How well do first-principles methods describe FeC6Sn2N6 (P-3)?

### Lattice constant a
| source | value | notes |
|---|---|---|
| expt. | 7.181 Å | Rietveld refinement of X-ray and neutron powder diffraction |
| r2SCAN+D3(BJ) | 7.184 Å | calculated |
| rev-vdW-DF2 | 7.139 Å | calculated |

### Lattice constant c
| source | value | notes |
|---|---|---|
| expt. | 5.364 Å | Rietveld refinement of X-ray and neutron powder diffraction |
| r2SCAN+D3(BJ) | 5.259 Å | calculated |
| rev-vdW-DF2 | 5.281 Å | calculated |